Simulation summary

Calculations on anatase (TiO₂)_8 containing 6 substitutional Zr at Ti positions (space group P1̄, single quasi-random configuration, relaxed stress-free cell, referred to ideal anatase axes with a ≤ b) with DFT-LDA (remark: not checked against measurements) yield a unit-cell edge length a of 3.897 Å, a unit-cell edge length b of 3.909 Å, a unit-cell dimension c of 10.364 Å, a volume per formula unit of 39.46 Å^3 and a largest absolute difference between a cell angle and 90° of 1.5 °.
With DFT (r2SCAN), we obtain for Laves phase Bi₂Cs (remark: without dispersion, so weakly bound layers or chains may lie too far apart) a lattice parameter along the a axis of 9.770 Å. In the lab, it shows a = 9.746 Å (C15).
With r2SCAN+rVV10, we obtain for polar orthorhombic (Pca21) HfO2 with Zr on 25% of the cation sites, with the dopants filling adjacent cation planes in turn, normal to the polar phase's a axis (stress-free, Hf24Zr8O64 cell) a unit-cell edge length a of 5.241 Å, a cell parameter b of 5.029 Å and a cell length c of 5.053 Å.
Calculations on Sc-substituted wurtzite GaN (16.7% cation-site substitution) ((0001) layer biaxially strained by -2%, one Ga₄₀Sc₈N₄₈ quasirandom cell, no configurational averaging) with DFT (r2SCAN) (remark: not checked against measurements) yield a unit-cell edge length a of 3.177 Å and a cell length c of 5.282 Å.
Calculations on CaAu4Cd2 (I4/mmm) with DFT (r2SCAN) yield a lattice parameter along the a axis of 7.154 Å and a cell length c of 5.555 Å. When it is measured, a = 7.107, c = 5.502 Å (single crystal, single-crystal X-ray diffraction).
With DFT (PBEsol), we obtain for the polar o-phase of HfO₂ (Pca2_1) with Si substituting 6.25% of the cations and 3.12% of the O sites left vacant without charge compensation (fully relaxed, single Hf₃₀Si₂O₆₂ SQS) (remark: not checked against measurements) a unit-cell edge length a of 5.230 Å, a cell parameter b of 4.982 Å and a cell length c of 4.982 Å.
Calculations on Al₀.₇₅Sc₀.₂₅N with 4.17% cation-site Gd doping in the layered-hexagonal (h-BN-type) phase, layers held planar (fully relaxed, single Al₃₄Sc₁₂Gd₂N₄₈ SQS) with r2SCAN+rVV10 (remark: not checked against measurements) yield a unit-cell edge length a of 3.422 Å and a cell length c of 4.321 Å.
With r2SCAN+rVV10, we obtain for wurtzite AlN with In on 12.5% of the cation sites and Gd on 12.5% of the cation sites (stress-free, one quasi-random Al36In6Gd6N48 cell) (remark: not checked against measurements) a unit-cell edge length a of 3.246 Å and a cell length c of 5.165 Å.
Calculations on zinc blende ZnO with Ti on 2.08% of the cation sites and compensating vacancies on 2.08% of the cation sites (stress-free, one quasi-random Zn46TiO48 cell) with DFT-LDA (remark: not checked against measurements) yield a unit-cell edge length a of 4.493 Å.
With r2SCAN+rVV10, we obtain for B3-type Al₀.₆₇Sc₀.₃₃N with La at 4.17% cation-site occupancy (fully relaxed, single Al₃₀Sc₁₆La₂N₄₈ SQS) (remark: not checked against measurements) a unit-cell edge length a of 4.579 Å.
With DFT-LDA, we obtain for Mg/Zr co-substituted wurtzite AlN with cation-site fractions of 8.33% Mg and 8.33% Zr ((0001) layer biaxially strained by +3%, one Al₄₀Mg₄Zr₄N₄₈ quasirandom cell, no configurational averaging) (remark: not checked against measurements) a unit-cell edge length a of 3.253 Å and a cell length c of 4.820 Å.
With DFT (r2SCAN), we obtain for layered hexagonal (held flat) GaN with Sc on 37.5% of the cation sites (stress-free, one quasi-random Ga30Sc18N48 cell) a unit-cell edge length a of 3.473 Å and a cell length c of 4.551 Å.
Calculations on 25 cation% Y-doped layered hexagonal AlN (buckling suppressed, dopants filling complete columns parallel to c) (σ = 0, Al₃₆Y₁₂N₄₈ supercell) with r2SCAN+rVV10 (remark: not checked against measurements) yield a unit-cell edge length a of 3.436 Å and a cell length c of 4.541 Å.
Calculations on wurtzite AlN with In on 50% of the cation sites (stress-free, one quasi-random Al24In24N48 cell) with DFT (r2SCAN) (remark: not checked against measurements) yield a unit-cell edge length a of 3.322 Å and a cell length c of 5.350 Å.
With DFT-LDA, we obtain for Y-substituted wurtzite GaN (8.33% cation-site substitution) ((0001) layer biaxially strained by -3%, one Ga₄₄Y₄N₄₈ quasirandom cell, no configurational averaging) (remark: not checked against measurements) a unit-cell edge length a of 3.110 Å and a cell length c of 5.279 Å.
Calculations on (La, Ga) co-substituted perovskite SrTiO₃ (4 La on Sr sites and 4 Ga on Ti sites per 8 formula units) (single SQS, zero stress, space group P1, pseudocubic axes with a ≤ b ≤ c) with DFT (PBEsol) (remark: not checked against measurements) yield a unit-cell edge length a of 3.875 Å, a unit-cell edge length b of 3.885 Å, a unit-cell dimension c of 3.900 Å, a volume per formula unit of 58.70 Å^3, an avg. ∠M–X–M (X = anion linking MX₆ octahedra) of 163.2 ° and a largest absolute difference between a cell angle and 90° of 0.3 °.
With DFT (PBEsol), we obtain for B3-type Al₀.₇₅Sc₀.₂₅N with B at 12.5% cation-site occupancy (fully relaxed, single Al₃₀Sc₁₂B₆N₄₈ SQS) (remark: not checked against measurements) a unit-cell edge length a of 4.429 Å.
Calculations on polar orthorhombic HfO₂ (space group Pca2_1) with 3.12% of the cations replaced by Lu and 3.12% by Ta (fully relaxed, single Hf₃₀LuTaO₆₄ SQS) with DFT (r2SCAN) (remark: not checked against measurements) yield a unit-cell edge length a of 5.250 Å, a cell parameter b of 5.032 Å and a cell length c of 5.062 Å.
Calculations on Ru (P6₃/mmc, no. 194) (at a constant hydrostatic tensile stress of 2 GPa) with DFT (r2SCAN) yield a lattice parameter along the a axis of 2.710 Å and a cell length c of 4.268 Å.
With DFT (PBEsol), we obtain for Li/Hf co-substituted wurtzite AlN with cation-site fractions of 2.08% Li and 4.17% Hf (fully relaxed, single Al₄₅Hf₂LiN₄₈ SQS) (remark: not checked against measurements) a unit-cell edge length a of 3.138 Å and a cell length c of 4.989 Å.
Calculations on polar orthorhombic ZrO₂ (space group Pca2_1) with 3.12% of the cations replaced by Sr and 3.12% by W (fully relaxed, single Zr₃₀SrWO₆₄ SQS) with hybrid DFT (HSE06) (remark: not checked against measurements) yield a unit-cell edge length a of 5.289 Å, a cell parameter b of 5.071 Å and a cell length c of 5.100 Å.
Calculations on Li/Si co-substituted wurtzite AlN with cation-site fractions of 2.08% Li and 4.17% Si (fully relaxed, single Al₄₅Si₂LiN₄₈ SQS) with r2SCAN+rVV10 (remark: not checked against measurements) yield a unit-cell edge length a of 3.100 Å and a cell length c of 4.964 Å.
With DFT-LDA, we obtain for GaN with 33.3% cation-site In doping in the layered-hexagonal (h-BN-type) phase, layers held planar (lattice-matched in plane to wurtzite (0001), biaxially strained by -2%, one SQS supercell (Ga₃₂In₁₆N₄₈)) (remark: not checked against measurements) a unit-cell edge length a of 3.203 Å and a cell length c of 5.749 Å.
With DFT-LDA, we obtain for (Zn, Ta) co-doped layered hexagonal AlN with 25% Zn and 12.5% Ta on the cation sites, layers held flat (fully relaxed, single Al₃₀Zn₁₂Ta₆N₄₈ SQS) (remark: not checked against measurements) a unit-cell edge length a of 3.333 Å and a cell length c of 4.306 Å.